Calculated properties

Q: What does r²SCAN0 give for stannite HgCu2SiTe4?
A: The calculated Eg^dir is 1.623 eV.

Q: What does HSE06+D3(BJ) give for C2H6N10S2 in #2 (at p = 4.5 GPa) (remark: doubtful: the cell isn't fully relaxed)?
A: The calculated Eg^dir is 3.081 eV.

Q: What does vdW-DF-C09 give for Zn3MgHg2S6 in #6?
A: The calculated Eg^dir is 0.878 eV.

Task: estimate the DFT (PBEsol) result for SnBi4S7 in Cm (-3% uniaxial strain along [100]).
Answer: calculated Eg^dir 0.205 eV

Task: estimate the WC result for scheelite NbLuO4 (+0.8% isotropic strain within the (001) plane).
Answer: calculated Eg^dir 3.817 eV

Task: estimate the evGW0@r²SCAN result for Sc2Si4O11 in #2 (at p = 6 GPa).
Answer: calculated Eg^dir 7.678 eV

Task: estimate the HSE06 hybrid DFT result for NaGeBiTe3 in #156 (ε = +2% along [0001], all other strain components zero).
Answer: calculated Eg^dir 1.596 eV, orientationally averaged effective hole mass (harmonic average) 0.438 m₀, strain energy 1.645 meV per atom and longitudinal stress in uniaxial tension (+) or compression (−) 0.905 GPa

Q: What does mBJ give for Ta2O5 in #55 (ε_[100] = -1%, uniaxial)?
A: The calculated Eg^dir is 4.305 eV.
When unstrained Ta2O5 (Amm2) is measured, the band gap is 4.0 eV (powder, diffuse reflectance).

Q: What does r²SCAN0 give for Sc2Ag2Te3Se in #7 (constrained to the Ag2In2Te3Se lattice)?
A: The calculated Eg^dir is 3.463 eV.

Q: What does HSE06 hybrid DFT give for TiZrO4 in #113 (ε_[001] = -1%, uniaxial)?
A: The calculated Eg^dir is 4.030 eV and the orientationally averaged effective hole mass (harmonic average) is 2.381 m₀.
As measured, unstrained TiZrO4 (alloy, Pbcn) has a band gap of 3.65 eV (diffuse reflectance at room temperature).

Task: estimate the DD-PBE0 result for Al2GaInN4 in #12.
Answer: calculated Eg^dir 3.425 eV

Task: estimate the HSE06 hybrid DFT result for Ba2NaO6At in #225 (ε_[001] = -3.6%, uniaxial).
Answer: calculated Eg^dir 2.928 eV, strain energy 9.181 meV per atom and longitudinal stress in uniaxial tension (+) or compression (−) -5.482 GPa

Q: What does HSE06 hybrid DFT give for SnBi4Se4 in #12 (remark: doubtful: the gap is so narrow that the bands may be crossed or inverted)?
A: The calculated Eg^dir is 0.119 eV.

Q: What does GW (G0W0 from r²SCAN) give for Pb3Si3N8 in #174?
A: The calculated Eg^dir is 1.153 eV.

Task: estimate the HSE06 hybrid DFT result for HfScNO2 in #24.
Answer: calculated Eg^dir 4.040 eV and orientationally averaged effective hole mass (harmonic average) 0.885 m₀

Task: estimate the HSE06+D3(BJ) result for BiCuSeTe in #166.
Answer: calculated Eg^dir 0.938 eV

Q: What does HSE06+D3 give for C6H9BrN2S2 in #15?
A: The calculated Eg^dir is 3.432 eV.

Task: estimate the TPSSh result for BeMg3S2Se2 in R3m.
Answer: calculated Eg^dir 3.649 eV

Q: What does r2SCAN meta-GGA give for Cd2YbP2 in #164 (remark: doubtful: the gap is so narrow that the bands may be crossed or inverted)?
A: The calculated Eg^dir is 0.033 eV.

Q: What does HSE06 hybrid DFT give for Mg2SiO4 in C2/m?
A: The calculated Eg^dir is 6.255 eV, the orientationally averaged effective hole mass (harmonic average) is 4.361 m₀ and the 50th-percentile optical transition energy is 14.41 eV.
When Mg2SiO4 (forsterite, Pnma) is measured, the band gap is 7.8 eV.

Q: What does HSE06 hybrid DFT give for cubic perovskite GaLaO3?
A: The calculated Eg^dir is 5.029 eV and the 50th-percentile optical transition energy is 9.556 eV.
As measured, GaLaO3 (Pnma) has a band gap of 4.4 eV.

Task: estimate the rev-vdW-DF2 result for AlB2N3 in Cm (at 3 GPa).
Answer: calculated Eg^dir 3.039 eV

Task: estimate the HSE06 hybrid DFT result for CdPb3Se4 in #139.
Answer: calculated Eg^dir 0.714 eV

Task: estimate the DFT-LDA result for Hf3SnS5Se3 in P3m1.
Answer: calculated Eg^dir 0.873 eV

Q: What does mBEEF give for Cd8SeS3Te4 in Pm (at 4 GPa)?
A: The calculated Eg^dir is 0.649 eV.

Task: estimate the DFT-LDA result for Kr in #225 (at p = 4 GPa).
Answer: calculated Eg^dir 7.194 eV
In experiments on Kr (solid, Fm-3m) at ambient pressure, the band gap is 11.6 eV (single crystal).

Q: What does PBE0 give for Sr3BaO3 in #44 (-0.5% isotropic strain within the (001) plane)?
A: The calculated Eg^dir is 1.248 eV.

Task: estimate the GLLB-SC result for beta-acetonitrile (C2H3N) (ε = +4.5% along [010], all other strain components zero).
Answer: calculated Eg^dir 10.15 eV

Q: What does GW (G0W0 from HSE06) give for Li2AgTaSe2S2 in Fmm2?
A: The calculated Eg^dir is 3.464 eV.

Q: What does HSE06 hybrid DFT give for hexagonal perovskite NiBaO3 (+2% isotropic strain within the (11-20) plane)?
A: The calculated Eg^dir is 3.246 eV, the strain energy is 6.763 meV per atom and the mean in-plane normal stress in the tension-positive convention is 4.229 GPa.

Q: What does HSE06 hybrid DFT give for Ru2As3P in #6 (-2.4% isotropic strain within the (001) plane)?
A: The calculated Eg^dir is 1.693 eV, the strain energy is 26.43 meV per atom and the mean in-plane normal stress in the tension-positive convention is -11.34 GPa.

Q: What does DFT (PBEsol) give for AgMgRbTe2 in #67?
A: The calculated Eg^dir is 2.095 eV.